Calculations on Bi1 Hg3 I3 (Pm) (-3% uniaxial deformation along [010]) with r2SCAN yield an elastic strain energy of 1.840 meV/atom and an axial stress under uniaxial loading (tensile positive) of -0.464 GPa.
With SevenNet-l3i5 (machine-learned potential), we obtain for F6 Zn1 Zr1 (P-31c) an E_f of -3.21 eV atom⁻¹.
With PBEsol, we obtain for Hg3 Mg2 S2 Te3 (R3m) a cell volume per atom of 30.0 Å³ per atom.
With PBEsol, we obtain for Hf3 Te1 (I-4) a calculated density of 12.84 g/cc, an average distance from each atom to its closest neighbor of 2.851 angstrom, a lattice parameter a of 11.11 angstrom, a length of lattice vector c of 5.557 angstrom and a mean distance between the Hf site and its first-shell neighbors of 3.186 angstrom.
With r2SCAN, we obtain for Sn4PbZnSe6 (C2/m) a cell volume per atom of 26.7 Å³ per atom.
With HSE06, we obtain for CoMoIrRh (Pmmm) an E_f of 0.05 eV atom⁻¹.
With HISS, we obtain for UPd5Al2 (I4/mmm) a magnetization M of 0.26 μ_B/atom.
Calculations on Ge1 Ta8 (I4/mmm) (keeping the Ta8In lattice) with PBEsol yield a density of electronic states g(E) within roughly 0.2 eV on either side of the Fermi level of 1.012 states/eV per atom, a C11 of 132.2 GPa, a C12 of 230.7 GPa, a C13 of 151.0 GPa, a C33 of 232.3 GPa and a C44 of 69.52 GPa.
Calculations on Ni2 O4 Yb1 (C2/m) with r2SCAN yield a density of electronic states g(E) within roughly 0.4 eV on either side of the Fermi level of 0.698 states/eV per atom.
With MACE-MPA-0 (machine-learned potential), we obtain for Sr4In2C (I41/amd) an E_f of -0.09 eV atom⁻¹.
Calculations on CrMn2I6 (C2/m) (+0.5% biaxial strain in the (001) plane) with PBEsol+DMFT yield a maximum PM-phase persistent d-shell moment of 4.879 μB and a largest instantaneous d-shell magnetic moment of 4.891 μB.
Calculations on SrTiN2O8 (C2/c) (-3.6% biaxial strain in the (100) plane, other dimensions held) with r2SCAN yield a computed electronic band gap of 2.59 eV.
Calculations on Cr2 Mn1 O6 Sn1 (R3) with r2SCAN (remark: doubtful) yield a hole effective mass (harmonic mean over directions) of 3.649 m0.
With r2SCAN, we obtain for Pb3Mg3S2Se4 (Cm) a mean distance between the magnesium site and the 4 closest atoms of 2.568 angstrom.
With PBEsol, we obtain for Hf3Zr3CoSb2 (P-62m) a cell volume per atom of 20.3 Å³ per atom.
With PBEsol, we obtain for Al5 As1 Ga1 P5 (P1) an E_f of -0.52 eV atom⁻¹.
With r2SCAN, we obtain for In1 Ni2 Pt1 Sc4 (R-3m) a density of electronic states g(E) within roughly 0.2 eV on either side of the Fermi level of 0.609 states/eV per atom, a modulus of rigidity (Hill average) of 35.76 GPa, a Young's modulus (Voigt–Reuss–Hill average) of 96.78 GPa, a C11 of 164.1 GPa, a C12 of 90.31 GPa and a C13 of 77.10 GPa.
With PBEsol, we obtain for Al2 As5 In4 P1 (P3m1) a softest optical mode frequency at q = 0 (negative if unstable) of 31.54 cm⁻¹.
Calculations on Cs3 Nb1 O4 (Imm2) with HSE06 yield a cell volume per atom of 26.9 Å³ per atom.
With MS-PBEl, we obtain for wurtzite InSb (+1.2% uniaxial deformation along [0001]) a cell volume per atom of 35.8 Å³ per atom. In the lab, unstrained InSb (F-43m) shows a volume of 34.12 Å³/atom (diffraction).
Calculations on SrFeN2 (Cmce) (+2.25% biaxial strain in the (100) plane) with r2SCAN yield a longest Fe bond length in the first coordination shell of 1.888 angstrom and an ε_⊥ (normal to the (100) plane) of -1.487 %.
Calculations on Co1 Mo1 Nb1 Ru1 (F-43m) (+2.4% [111] uniaxial strain, lateral dimensions fixed) with AM05 yield a density of electronic states g(E) within roughly 0.2 eV on either side of the Fermi level of 1.629 states/eV per atom, an average band velocity magnitude at E_F of 1.772 10⁵ m/s, an electron spin polarization in an energy window around E_F of -28.24 % and a max. atomic spin moment m_s of 0.637 μB.
Calculations on In1 N2 Yb3 (P63/mmc) with PET-OMat-S (machine-learned potential) (remark: doubtful: it relaxed to a cell whose proportions differ from the given one's by over 8%) yield an E_f of -1.45 eV atom⁻¹.
With PET-OMat-S (machine-learned potential), we obtain for Ag3 Au1 Sb4 Te4 (P-1) (ordered, space group P-1, 50% unlike pairs) a bulk modulus B of 27 GPa.